Formula, Space group, System, expt., Method, Remark, Result
Ge4SSe2Te, #6, "neutral Ge vacancy (next to 2 Se and 1 Te), 32-atom cell", -, rVV10, -, calculated widest gap near the Fermi level 0.588 eV; calculated gap between filled and empty levels 0.000 eV
YSi2TaO8, #119, "neutral O vacancy (site 1 of 2), 36-atom cell", -, HSEsol, -, calculated widest gap near the Fermi level 2.833 eV; calculated gap between filled and empty levels 2.833 eV
ScGe2SbTe5, P3m1, -, -, rev-vdW-DF2, -, calculated widest gap near the Fermi level 0.405 eV; calculated gap between filled and empty levels 0.405 eV
rhombohedral Ba2BiTaO6, -, -, "Ba2BiTaO6 (R-3): band gap 3.2 eV (film, 40 nm, optical absorption)", HSE06@PBE, -, calculated widest gap near the Fermi level 3.689 eV; calculated gap between filled and empty levels 3.689 eV
In2Ga3AlN6, #1, "Si incorporated on the In sublattice (site 1 of 2), 1 in 4", -, PBEsol+D3, -, calculated widest gap near the Fermi level 1.465 eV; calculated gap between filled and empty levels 0.000 eV
BiSb3Te6, #1, "neutral Te vacancy (site 4 of 6), 30-atom cell", "undoped BiSb3Te6 (alloy, R-3m): band gap 0.17 eV (FTIR absorption edge)", HSE06+D3(BJ), -, calculated widest gap near the Fermi level 0.401 eV; calculated gap between filled and empty levels 0.401 eV
α-MgH2, P42/mnm, -, -, HSE06, -, calculated widest gap near the Fermi level 4.877 eV; calculated gap between filled and empty levels 4.877 eV
Na3AsSe3, #198, -, -, mBJ, -, calculated widest gap near the Fermi level 2.713 eV; calculated gap between filled and empty levels 2.713 eV
Be4TeSe3, P-43m, "neutral Se interstitial, 32-atom cell", -, WC, -, calculated widest gap near the Fermi level 1.800 eV; calculated gap between filled and empty levels 1.800 eV
SnGeO2, #129, -, -, r2SCAN+rVV10, -, calculated widest gap near the Fermi level 0.895 eV; calculated gap between filled and empty levels 0.895 eV
ScInAl2O6, #146, "neutral In vacancy, 40-atom cell", -, HSEsol, -, calculated widest gap near the Fermi level 3.307 eV; calculated gap between filled and empty levels 0.836 eV; net spin moment of the cell 3 μB; largest spin moment on one atom 0.647 μB
WMoSTe3, #156, "neutral Cu in an interstitial position, 24-atom cell", -, rVV10, -, calculated widest gap near the Fermi level 0.221 eV; calculated gap between filled and empty levels 0.000 eV
SiGe, #1, -, "Si0.5Ge0.5 (alloy, amorphous): optical gap 1.45 eV (film, hydrogenated a-Si,Ge:H, about 50 at.% Ge, glow discharge, Tauc plot)", PBE, -, calculated widest gap near the Fermi level 0.529 eV; calculated gap between filled and empty levels 0.529 eV
YPaO4, I41/amd, "neutral Pa vacancy, 24-atom cell", -, HSEsol, -, calculated widest gap near the Fermi level 3.109 eV; calculated gap between filled and empty levels 0.000 eV; net spin moment of the cell 5 μB; largest spin moment on one atom 0.543 μB
La2GaAlO6, C2/m, "neutral Ga vacancy, 40-atom cell", -, PBE, -, calculated widest gap near the Fermi level 3.777 eV; calculated gap between filled and empty levels 0.000 eV
WSeTe, #186, under -1.5% of biaxial strain in the (0001) plane, -, HSE06, -, calculated widest gap near the Fermi level 1.152 eV; calculated gap between filled and empty levels 1.152 eV
GeSi2N4, #122, -, -, PBEsol, -, calculated widest gap near the Fermi level 2.932 eV; calculated gap between filled and empty levels 2.932 eV
Na7Al3O8, #2, -, -, r2SCAN, -, calculated widest gap near the Fermi level 3.536 eV; calculated gap between filled and empty levels 3.536 eV
BaSr2Ti3O9, #164, -, -, HSEsol, -, calculated widest gap near the Fermi level 3.132 eV; calculated gap between filled and empty levels 3.132 eV
GaAl4P5, #44, "neutral Ga on the P site (next to 4 Al), 30-atom cell", -, HSEsol, "doubtful: the moment doesn't fit the electron count, so bands are partly filled on this k-mesh", calculated widest gap near the Fermi level 0.662 eV; calculated gap between filled and empty levels 0.000 eV; net spin moment of the cell 1.499 μB; largest spin moment on one atom 0.289 μB
ScGaAlInO6, #146, "neutral Al on the In site, 40-atom cell", -, HSE03, -, calculated widest gap near the Fermi level 4.818 eV; calculated gap between filled and empty levels 4.818 eV
ilmenite-type ZnTiO3, R-3, "Sb substituting for Ti, 1 in 8", undoped ZnTiO3 (R-3): band gap 3.1 eV, PBE, -, calculated widest gap near the Fermi level 2.307 eV; calculated gap between filled and empty levels 0.000 eV
W4S7Se, #156, -, -, HSE06@PBE, -, calculated widest gap near the Fermi level 1.254 eV; calculated gap between filled and empty levels 1.254 eV
Sn3S2Se4, #156, -, -, rev-vdW-DF2, -, calculated widest gap near the Fermi level 0.546 eV; calculated gap between filled and empty levels 0.546 eV